* trigonal Br2 Cl1 Rb3 (P-3m1, #164): DFT-PBEsol (remark: without LO-TO splitting) highest-frequency Γ mode without LO–TO splitting 134 cm⁻¹
* 2H-copper(I) gallium oxide: r2SCAN+D3(BJ) (remark: doubtful: it includes the strain energy of another functional's geometry) E_form -1.51 eV/atom
* Ag2InBS4 (I-4): PET-OMat-S (machine-learned potential) bulk modulus 66 GPa
* ilmenite TiFeO3 (R-3): vdW-DF2 total magnetic moment per atom 0.80 μB per atom
* rhombohedral Ge2 Hf2 Ni1 Pt1 (R3m, #160): SCAN+rVV10 atomic volume 17.3 Å³/atom
* zincblende aluminium antimonide, -3% uniaxial strain along [111]: DFT (r2SCAN) (remark: without LO-TO splitting) highest-frequency Γ mode without LO–TO splitting 326 cm⁻¹; vs experiment: unstrained AlSb (F-43m): highest zone-centre phonon 319 cm⁻¹ (infrared reststrahlen reflectivity)
* orthorhombic Al3 As1 P1 Sb1 (C222_1, #20): PET-OMAD-S (machine-learned potential) lowest zone-center optical phonon frequency (negative if imaginary) 70.07 cm⁻¹, Tr(κL)/3 at 300 K 23.90 W/m·K, average κL at 300 K (isotopically pure) 24.18 W/m·K
* orthorhombic Ge6 Hf2 Ti1 (C222, #21): DFT-PBEsol calculated band-gap energy 0.00 eV
* orthorhombic O4 Si1 Sn1 (C222_1, #20): DFT (r2SCAN) atomic volume 16.1 Å³/atom
* Au2GaAlO4 (P-6m2): DFT (r2SCAN) atomic volume 11.6 Å³/atom
* orthorhombic Ba1 Br1 Se1 (Immm, #71): optPBE-vdW E_form -2.03 eV/atom
* B2 FeV, -2% biaxial strain in the (001) plane: PET-OMat-S (machine-learned potential) lowest zone-center optical phonon frequency (negative if imaginary) 209.0 cm⁻¹
* 2H-aluminum monophosphide, +0.8% biaxial strain in the (0001) plane: DFT-PBEsol (remark: without LO-TO splitting) highest-frequency Γ mode without LO–TO splitting 427 cm⁻¹
* NaBO2 (C2/c): MGGAC calculated band-gap energy 6.08 eV
* rhombohedral C2 Si3 (R3m, #160): AM05 mean density of states in a window of roughly ±0.2 eV centred on EF 0.143 states/eV per atom
* rhombohedral Cs1 S2 Sb1 (R3m, #160): DFT-PBEsol bulk modulus 42 GPa